Simulation summary

## Ca₂Pt₂Zn (Immm)
PET-OMat-S (machine-learned potential) results
average volume per atom: 21.5 Å3/atom

## Ca₃OZn (Pm3̄m), (110) plane strained biaxially by -2%
DFT-LDA results
average DOS within approximately ±0.2 eV of the Fermi level: 0.778 states/eV per atom
energy difference ΔE with respect to the unstrained lattice: 6.169 meV atom⁻¹
average in-plane normal stress (+ tensile, − compressive): -2.402 GPa

## C₃H₃BrO₂ (Cmc2₁), under 1 GPa pressure
r2SCAN+D3(BJ) results
calculated Eg^dir: 3.149 eV

## bismuthinite (Bi2S3) (Pnma)
r2SCAN+D3(BJ) results
conduction-band effective mass: 0.49 m_e
lab value: electron mass = 0.76 m_e (polycrystal, 3.4e+19 carriers per cm³, 295 K)

## O₄SbYb (I4₁/amd)
GGA-PBEsol results
bulk modulus K: 143 GPa

## AgZr₂ (I4/mmm)
WC results
average DOS within approximately ±0.2 eV of the Fermi level: 0.663 states/eV per atom
avg. Fermi velocity vF: 3.941 10⁵ m/s

## Ir₇Pb (Fm3̄m)
PET-OMAD-S (machine-learned potential) results
lowest optical phonon frequency at Γ (imaginary shown as negative): 79.75 1/cm

## AsLa₃S₃ (P2₁/m)
PET-MAD-S 1.6 (machine-learned potential) results
remark: without LO-TO splitting
highest optical phonon frequency at Γ: 315 1/cm

## AgIr₆Pt (P4/mmm)
PET-OMat-S (machine-learned potential) results
elastic stiffness c44: 139.8 GPa
Poisson's ratio νH in the Hill approximation: 0.310
isotropic aggregate VP: 4.650 km s⁻¹
polycrystalline transverse sound velocity: 2.440 km s⁻¹
Debye temperature (elastic): 329.8 K

## MoTa3Co7Cu (P3m1)
r²SCAN results
calculated band-gap energy: 0.00 eV

## As₄Ga₇N₃ (R3m), under 8 GPa pressure
PET-OMAD-S (machine-learned potential) results
average volume per atom: 16.2 Å3/atom

## NaAlSi (P4/nmm)
vdW-DF-cx results
average volume per atom: 20.9 Å3/atom
lab value: volume = 21.03 Å³/atom (diffraction)

## CdCu₃S₃Se (Pmm2)
PET-OMAD-S (machine-learned potential) results
average volume per atom: 19.3 Å3/atom

## HfLu₃N₄ (Cmmm)
HSE results
remark: doubtful: it includes the strain energy of another functional's geometry
ΔHf: -1.95 eV atom⁻¹

## AlLiSe₂ (I4̄2d)
mTASK results
calculated band-gap energy: 5.12 eV
lab value: AlLiSe2 (Pna21): band gap = 3.6 eV (powder, optical band gap)

## BaGaO₈P₂ (C2/m)
r²SCAN results
average DOS within approximately ±0.4 eV of the Fermi level: 0.685 states/eV per atom

## AgAuCl₄ (C2/m)
HSE06+D3 results
minimum first-shell distance around Ag: 2.629 Å
longest Ag bond length in the first coordination shell: 2.696 Å

## ordered Mg₀.₅Zn₀.₅Se (P6̄m2)
PET-MAD-S 1.6 (machine-learned potential) results
average volume per atom: 23.4 Å3/atom

## Cu₃Nb₄Rh (Pmmm)
HSE results
calculated band-gap energy: 0.00 eV

## ScTiPd6 (P4/mmm)
OFR2 results
ΔHf: -0.77 eV atom⁻¹

## HgTe (P6₃/mmc)
GGA-PBEsol results
remark: doubtful: the k-mesh, or the interpolation on it, may be too coarse
a-axis length: 4.849 Å
c: 6.603 Å
average nearest-neighbor distance: 2.800 Å
minimum first-shell distance around Te: 2.800 Å
longest Te bond length in the first coordination shell: 2.800 Å

## KNbO3 (P4mm), +2% biaxial strain in the (110) plane
GLLB-SC results
remark: doubtful
conduction-band effective mass: 0.57 m_e

## C6H6O4 (P21)
rVV10 results
average volume per atom: 9.2 Å3/atom
lab value: volume = 9.73 Å³/atom (173 K, diffraction)

## LaO₆PtSb (P3̄1m)
HSE results
calculated band-gap energy: 2.52 eV

## ordered Sr₂InZn₃Sn₁.₅Ge₂.₅ (Fmm2), (001)-plane biaxial strain: +1.5%, cell clamped out of plane
r2SCAN+rVV10 results
average DOS within approximately ±0.4 eV of the Fermi level: 0.190 states/eV per atom
energy difference ΔE with respect to the unstrained lattice: 4.492 meV atom⁻¹
average in-plane normal stress (+ tensile, − compressive): 1.983 GPa

## Bi₂HfO₆Sn (R3)
GGA-PBEsol results
conduction-band effective mass: 0.71 m_e

## Bi₂FeHf₃Zr₃ (P6̄2m)
HSE results
average DOS within approximately ±0.2 eV of the Fermi level: 0.482 states/eV per atom

## PdNiAu6 (I4/mmm), +1% biaxial strain in the (001) plane
r²SCAN results
average DOS within approximately ±0.2 eV of the Fermi level: 0.409 states/eV per atom
energy difference ΔE with respect to the unstrained lattice: 0.297 meV atom⁻¹
average in-plane normal stress (+ tensile, − compressive): 0.351 GPa

## AlBr₆Ti (R3̄)
rVV10 results
net magnetization: 0.12 Bohr magnetons per atom

## Cr₂Ta₅ (R3̄m), (0001) plane strained biaxially by +1.5%
GGA-PBEsol results
average DOS within approximately ±0.2 eV of the Fermi level: 1.070 states/eV per atom
energy difference ΔE with respect to the unstrained lattice: 6.975 meV atom⁻¹
average in-plane normal stress (+ tensile, − compressive): 4.756 GPa

## Au2Co2TeO6 (C2/m), +1.5% biaxial strain in the (010) plane
CHGNet 0.3.0 (machine-learned potential) results
energy difference ΔE with respect to the unstrained lattice: 2.269 meV atom⁻¹
average in-plane normal stress (+ tensile, − compressive): 1.615 GPa

## AlAu₂CuTe₄ (Aem2)
r²SCAN results
average DOS within approximately ±0.4 eV of the Fermi level: 0.520 states/eV per atom
energy relative to the I4̄2m ordering: 5.535 meV atom⁻¹